Volume: calculated and measured

C18H19Cl2FeN6O3S2 (Cc)
- lab: 11.13 Å³/atom (260 K, diffraction)
- lab: 11.28 Å³/atom (293 K, diffraction)
- calculated, rVV10: 10.88 Å³/atom

Pt5Se4 (P21/c)
- lab: 18.35 Å³/atom (diffraction)
- calculated, PBE0: 18.51 Å³/atom
- calculated, PBEsol: 18.37 Å³/atom
- calculated, PBE: 19.19 Å³/atom
- calculated, LDA: 18 Å³/atom
- calculated, HSE06: 18.5 Å³/atom

CdC6H6O6N2·5H2O (C2/c)
- lab: 9.24 Å³/atom (293 K, diffraction)
- calculated, r²SCAN+rVV10: 8.56 Å³/atom

AgTe3I (Pmna)
- lab: 33.55 Å³/atom (diffraction)
- calculated, r²SCAN+D3: 34.31 Å³/atom
- calculated, r²SCAN+rVV10: 34.11 Å³/atom